{"compound": "Sc6IrCo5", "space_group": "Cmmm", "system": "+4.5% uniaxial strain along [001]", "method": "DFT (PBEsol)", "remark": "doubtful", "highest spin moment of any atom [μB]": 0.301, "strain energy [meV atom⁻¹]": 10.46}
{"compound": "CoGeO3 (cobalt metagermanate)", "space_group": "No. 63", "system": "on the lattice of MnGeO3", "method": "DFT (r2SCAN)", "highest spin moment of any atom [μB]": 2.673, "experimental value": "unstrained CoGeO3 (C2/c): ordered moment 4.39 μB (single crystal, for Co, 3 K, single-crystal neutron diffraction)"}
{"compound": "Co2PdCu2", "space_group": "C2/m", "system": "spins up-up-down", "method": "DFT (r2SCAN)", "highest spin moment of any atom [μB]": 1.902, "energy relative to the state initialized with parallel spins [meV per Co atom]": 152.4}
{"compound": "MoPF6", "space_group": "No. 148", "method": "r2SCAN50", "highest spin moment of any atom [μB]": 2.668, "median photon energy of the optical transitions [eV]": 14.15}
{"compound": "Li2YbGdF8", "space_group": "I-4", "method": "hybrid DFT (HSE06)", "remark": "4f moments left out", "highest spin moment of any atom [μB]": 6.843}
{"compound": "V3PO7", "space_group": "No. 160", "system": "spins parallel", "method": "DFT (PBEsol)", "highest spin moment of any atom [μB]": 1.879}
{"compound": "MnZn3Te4", "space_group": "No. 160", "system": "spins parallel", "method": "LDA+U", "highest spin moment of any atom [μB]": 4.324}
{"compound": "NdOAt", "space_group": "No. 129", "method": "HSE06+D3(BJ)", "highest spin moment of any atom [μB]": 2.837}
{"compound": "SrFeBi2O6", "space_group": "R3", "system": "+1% uniaxial strain along [0001]", "method": "MS1", "highest spin moment of any atom [μB]": 4.044}
{"compound": "SrMnSO6", "space_group": "P312", "method": "ωB97X", "highest spin moment of any atom [μB]": 2.858}
{"compound": "Cd6MnTe7", "space_group": "No. 160", "method": "DFT (PBEsol)", "highest spin moment of any atom [μB]": 4.266}
{"compound": "MnPd5", "space_group": "No. 38", "system": "+0.75% uniaxial strain along [100]", "method": "DFT (PBEsol)", "remark": "doubtful: the result may have an error that comes from the set-up or the analysis", "highest spin moment of any atom [μB]": 3.916}
{"compound": "HgCoC4N4Se4", "space_group": "I-4", "system": "-1.6% biaxial strain in the (001) plane", "method": "DFT-LDA", "highest spin moment of any atom [μB]": 2.372}
{"compound": "Y2Mn2Ga2C", "space_group": "No. 12", "method": "BEEF-vdW", "remark": "doubtful: the result may owe much to the strain of another method's geometry", "highest spin moment of any atom [μB]": 2.231}
{"compound": "MnS", "space_group": "P42/mnm", "system": "at 7.5 GPa", "method": "DFT (PBEsol)", "highest spin moment of any atom [μB]": 2.949, "experimental value": "MnS (α, Fm-3m) at ambient pressure: ordered moment 5 μB (for Mn, 4.2 K)"}
{"compound": "BaNiTe2O8", "space_group": "No. 148", "system": "spins parallel", "method": "LDA+U", "highest spin moment of any atom [μB]": 1.694}
{"compound": "Cs2RbVOF5", "space_group": "I4mm", "method": "DFT (r2SCAN)", "highest spin moment of any atom [μB]": 1.039}
{"compound": "MnNF", "space_group": "No. 31", "system": "at 2 GPa", "method": "LAK", "highest spin moment of any atom [μB]": 2.609}
{"compound": "ludlamite (H8Fe3P2O12)", "method": "hybrid DFT (HSE06)", "highest spin moment of any atom [μB]": 3.607, "experimental value": "ordered moment 4.6 μB (for Fe, neutron diffraction)"}
{"compound": "MnI3", "space_group": "P63/mcm", "method": "vdW-DF-C09", "highest spin moment of any atom [μB]": 3.717}
{"compound": "Eu2H3Cl", "space_group": "No. 164", "method": "WC", "highest spin moment of any atom [μB]": 6.804}
{"compound": "Ru5Co3PtNi", "space_group": "P4mm", "method": "DFT (PBEsol)", "highest spin moment of any atom [μB]": 0.803}
{"compound": "FeTe (iron telluride)", "space_group": "No. 87", "method": "hybrid DFT (HSE06)", "highest spin moment of any atom [μB]": 3.381, "experimental value": "FeTe (P4/nmm): ordered moment 2 μB (for Fe)"}
{"compound": "BaPbMnO4", "space_group": "Fmm2", "system": "on the lattice of BaCaMnO4", "method": "hybrid DFT (HSE06)", "highest spin moment of any atom [μB]": 2.848}